AlNaGe (P4/nmm, #129), (100) surface, t_film = 6.2 Å by r2SCAN -> calculated bandgap 0.00 eV
AgCo (R-3m, #166), (10-10) surface, t_film = 5.5 Å by LDA -> calculated bandgap 0.00 eV
Cd4TeSe3 (P-43m) by LDA -> calculated bandgap 0.35 eV
rutile GeO2 (P42/mnm), (100) surface, 11.1 Å film by HSE06@PBE -> calculated bandgap 3.82 eV [measured: bulk GeO2 (rutile, P42/mnm): band gap 4.68 eV]
Mg3ZnCd2O6 (Pm) by PBE0 -> calculated bandgap 3.14 eV
ordered In₀.₅Ga₀.₅AlO₃ (Cm, #8) by LAK -> calculated bandgap 3.36 eV
MgZnO2 (R-3m) by PBE0@PBE -> calculated bandgap 4.88 eV [measured: MgZnO2 (alloy, P63mc): band gap 4.5 eV (film)]
In₂O₃, (0001)-oriented film, thickness: approx. 10 Å by HSE06@PBE -> calculated bandgap 2.81 eV
rhombohedral SbI3 (R-3), sheet, 3 layers by HSE06 -> calculated bandgap 2.62 eV [measured: bulk SbI3 (R-3): band gap 2.2 eV]
TlF-I by PBE -> calculated bandgap 2.87 eV
AlGa₂Li₃S₆ (C2/m, #12) by PBEsol -> calculated bandgap 1.43 eV
zinc-blende CdTe (F-43m), (110) surface, 13.8 Å film by HSE06@PBE -> calculated bandgap 1.93 eV [measured: bulk CdTe (zinc blende, F-43m): band gap 1.5 eV]
HfSr₂O₄ (Pbam, #55), (010) surface, t_film = 5.2 Å by PBE0@PBE -> calculated bandgap 4.66 eV
MoTiN (I4₁md, #109), (110) surface, t_film = 4.4 Å by PBEsol -> calculated bandgap 0.00 eV
rock-salt MgS (Fm-3m) by revTPSS -> calculated bandgap 3.04 eV
ordered BaZr₀.₅Ti₀.₅O₃ (Fm-3m, #225) by HSE06 -> calculated bandgap 3.85 eV [measured: BaZr0.5Ti0.5O3 (alloy, Pm-3m): band gap 3.3 eV (diffuse reflectance)]